Calculated properties

Q: What does r2SCAN+U give for Li6FeBr6Cl2 (I4/mmm)?
A: The volume is 21 Å³ per atom.

Q: What does DFT (r2SCAN) give for RhPd (R-3m)?
A: The volume is 14 Å³ per atom.

Task: estimate the r2SCAN+U result for Rb4Fe3F12 (C2/m).
Answer: volume 15 Å³ per atom

Q: What does r2SCAN+rVV10 give for SrNiSb (P6_3/mmc)?
A: The volume is 25 Å³ per atom.

Q: What does DFT (r2SCAN) give for NiIrSn4 (P4/mmm)?
A: The volume is 21 Å³ per atom.

Q: What does DFT (r2SCAN) give for Ca3Au2In4 (C2/m)?
A: The volume is 25 Å³ per atom.

Q: What does r2SCAN+rVV10 give for RbLiSnSb2 (I-4m2)?
A: The volume is 31 Å³ per atom.

Q: What does r2SCAN+rVV10 give for C14H14BrF3O2 (P-1)?
A: The volume is 10 Å³ per atom.

Q: What does DFT (r2SCAN) give for La4Ir2Cu (C2/m)?
A: The volume is 29 Å³ per atom.

Q: What does DFT (r2SCAN) give for V12GaAl3 (Pmmm)?
A: The volume is 14 Å³ per atom.

Task: estimate the DFT (r2SCAN) result for Sr2CaZn3Sn4 (P-4m2).
Answer: volume 27 Å³ per atom

Q: What does DFT (r2SCAN) give for La4MgGe2 (Cc)?
A: The volume is 30 Å³ per atom.

Task: estimate the DFT (r2SCAN) result for TiVPd (P4/nmm).
Answer: volume 15 Å³ per atom

Task: estimate the r2SCAN+rVV10 result for C14H13NO5 (P-1).
Answer: volume 9 Å³ per atom

Task: estimate the DFT (r2SCAN) result for CsRb3Mg2Pb2 (Pm).
Answer: volume 46 Å³ per atom

Q: What does DFT (r2SCAN) give for Hf2ZrPt2 (P4/mbm)?
A: The volume is 20 Å³ per atom.

Task: estimate the DFT (r2SCAN) result for Mg5Zn2Al (P6_3/mmc).
Answer: volume 21 Å³ per atom

Q: What does r2SCAN+rVV10 give for GePS (Pnna)?
A: The volume is 22 Å³ per atom.

Q: What does r2SCAN+rVV10 give for Ba2BiSbTe5 (Cmc2_1)?
A: The volume is 37 Å³ per atom.

Task: estimate the DFT (r2SCAN) result for NaCu2PSe4 (I-42m).
Answer: volume 22 Å³ per atom

Q: What does DFT (r2SCAN) give for Cu6AlGe (Pmm2)?
A: The volume is 12 Å³ per atom.

Task: estimate the DFT (r2SCAN) result for Li3ScIn2O6 (C2/m).
Answer: volume 11 Å³ per atom

Q: What does DFT (r2SCAN) give for Sr2Pd3Ag4 (Fmmm)?
A: The volume is 20 Å³ per atom.

Task: estimate the r2SCAN+rVV10 result for Eu(OH)2Br (P2_1/m).
Answer: volume 13 Å³ per atom

Q: What does DFT (r2SCAN) give for MnNi3Zn2 (P4/mmm)?
A: The volume is 12 Å³ per atom.

Task: estimate the DFT (r2SCAN) result for Sc3Ag4Sn4 (Immm).
Answer: volume 22 Å³ per atom

Task: estimate the DFT (r2SCAN) result for Tl2Ag2HgF6 (C2/m).
Answer: volume 18 Å³ per atom

Task: estimate the DFT (r2SCAN) result for EuZnSi (P63/mmc).
Answer: volume 22 Å³ per atom
In the lab, EuZnSi (P63/mmc) shows a volume of 23.02 Å³/atom (diffraction).

Task: estimate the DFT (r2SCAN) result for Na2CaP2O7 (P-1).
Answer: volume 13 Å³ per atom
In the lab, Na2CaP2O7 (P-1) shows a volume of 12.85 Å³/atom (293 K, diffraction).

Task: estimate the r2SCAN+U+rVV10 result for MgVBr4 (P2/m).
Answer: volume 26 Å³ per atom

Q: What does r2SCAN+rVV10 give for RbNa2YI6 (C2)?
A: The volume is 41 Å³ per atom.

Q: What does DFT (r2SCAN) give for Zr2CoAs (Amm2)?
A: The volume is 18 Å³ per atom.